Sc2O2Se (space group No. 164)
functional: DFT-PBEsol
volume: 14.0 Å³/atom

cubic CdSe (space group No. 216), (110) in-plane biaxial strain of +1%
functional: DFT (LDA)
volume: 27.2 Å³/atom
experiment: unstrained CdSe (P63mc): volume 28.05 Å³/atom (diffraction)

ordered MnAlSi0.5Ge0.5 (space group No. 74)
functional: DFT (r2SCAN)
volume: 14.4 Å³/atom

NiV2O6 (space group C2/m)
functional: DFT-PBEsol
volume: 12.3 Å³/atom
experiment: NiV2O6 (P-1): volume 10.88 Å³/atom (diffraction)

VO2(R)
functional: HSEsol
volume: 9.5 Å³/atom
experiment: volume 9.77 Å³/atom (diffraction)

VNbN (space group No. 129)
functional: SevenNet-l3i5 (machine-learned potential)
volume: 12.1 Å³/atom

AlB4N4P (space group No. 160)
functional: PET-OMat-S (machine-learned potential)
volume: 8.0 Å³/atom

HgAg2GeTe4 (space group No. 121)
functional: r2SCAN+SOC
volume: 32.2 Å³/atom